Calculated properties

Crystal	Space group	Case	Theory	Remark	Calculated energy gap [eV]	lab value
PdCu2Sn2(11-20) slab	No. 187	thickness t = 6.6 Å	DFT-HSE06	-	0.00	-
LaSeF	P63/mmc	(11-20) surface, 6.3 Å film	DFT-PBEsol	-	1.80	bulk LaSeF (P63/mmc): band gap = 2.81 eV (powder, diffuse reflectance)
ZnAs2(001) slab	No. 96	thickness t = 9.7 Å	PBEsol+U	-	1.11	bulk ZnAs2 (monoclinic, P21/c): band gap = 1.05 eV (exciton optical spectroscopy)
Sc2Pt5Zn(100) slab	No. 55	thickness t = 13.9 Å	HSEsol	-	0.00	-
Mg4Y3Cu2	C2/m	(100) surface, 7.7 Å film	MS1	-	0.00	-
Hf3Ag	No. 223	-	BEEF-vdW	-	0.00	-
TiRu3P2(010) slab	No. 26	thickness t = 20.4 Å	DFT-PBEsol	-	0.00	-
CdHg3Se2Te2(11-20) slab	No. 160	thickness t = 6.7 Å	DFT-HSE06	-	1.55	-
Ge4SSe2Te	No. 6	-	r2SCAN+rVV10	-	0.99	-
BaYPt2P2(11-20) slab	No. 164	thickness t = 4.1 Å	HSE12s	-	0.00	-
Zr2N2O(100) slab	No. 139	thickness t = 10.0 Å	HISS	-	3.74	-
Ca5Mg4Y(110) slab	No. 123	thickness t = 8.2 Å	HSEsol	-	0.00	-
NbIrIn	No. 189	-	MS1	-	0.00	-
HfZrW4	No. 216	-	DFT-HSE06	-	0.00	-
PbSnS2	Pmmn	(100) surface, 6.2 Å film	WC	-	0.00	bulk PbSnS2 (Pnma): optical gap = 1.05 eV
Ir2AuZn3	No. 123	-	HISS	-	0.00	-
ThZrTiO6	No. 8	-	DFT-HSE06	-	5.02	-
LuSeO3F(100) slab	No. 11	thickness t = 8.5 Å	r2SCAN+rVV10	-	4.44	-
CuAlSe2	C2	-	TASK	-	2.32	CuAlSe2 (chalcopyrite, I-42d): band gap = 2.7 eV (298 K)
La3RhPt2In3(10-10) slab	No. 189	thickness t = 19.9 Å	DFT-HSE06	-	0.00	-
ScSe	P-6m2	(11-20) surface, 5.4 Å film	rMS-RPBEl	-	0.00	-
LaBrI2	No. 11	-	DFT-HSE06	-	3.46	-
HgAl4Sb4Te	No. 8	-	DFT-HSE06	-	1.54	-
Cr2AgS4(001) slab	No. 12	thickness t = 10.5 Å	DFT-HSE06	doubtful	0.62	-